Simulation summary

HSE predicts that SrCdO2 [Pnma] (on the lattice of SrZnO2) has a calculated Eg^dir of 2.345 eV.
HSE predicts that ilmenite-type MgGeO3 [R-3] (-3% biaxial strain in the (10-10) plane) has a calculated Eg^dir of 6.302 eV, a ΔE vs. the undeformed cell of 20.77 meV/atom and a direction-averaged in-plane stress σip (positive for tension) of -11.88 GPa. Experimentally, unstrained MgGeO3 (Pbca) has an optical gap of 5.68 eV (polycrystal, 295 K, diffuse reflectance).
r²SCAN predicts that Al1 P1 S3 Se1 [#1] (biaxially strained by -0.8% in the (001) plane) has a calculated Eg^dir of 2.540 eV.
HSE gives Ga2 Na2 S2 Se1 Te1 [#6] a calculated Eg^dir of 2.085 eV.
HSE predicts that In2 S2 Se1 [#44] has a calculated Eg^dir of 1.295 eV.
HSE predicts that Pb2 S1 Se2 Sn2 Te1 [#8] (-0.8% [010] uniaxial strain) has a calculated Eg^dir of 0.574 eV, a ΔE vs. the undeformed cell of 0.303 meV/atom and an axial stress under uniaxial loading (tensile positive) of -0.434 GPa.
HSE predicts that Au2 Ge1 S3 [#9] has a calculated Eg^dir of 1.719 eV.
HSE gives AuAsO4 [C2/c] (on the lattice of AuPO4) a calculated Eg^dir of 3.821 eV.
HISS+SOC predicts that chalcopyrite MgGeP₂ ((100)-plane biaxial strain: +2%, cell clamped out of plane) has a calculated Eg^dir of 2.470 eV, a ΔE vs. the undeformed cell of 8.961 meV/atom and a direction-averaged in-plane stress σip (positive for tension) of 3.171 GPa. As measured, unstrained MgGeP2 (sphalerite, F-43m) has a band gap of 2.0 eV.
HSE12 gives Fr1 Ga1 O2 [#122] a calculated Eg^dir of 5.019 eV.
sX-LDA gives S1 Se3 Zn4 [#121] (+2% [001] uniaxial strain) a calculated Eg^dir of 2.392 eV.
WC predicts that Al4 As1 Sb3 [#115] (-2% [100] uniaxial strain) has a calculated Eg^dir of 0.688 eV.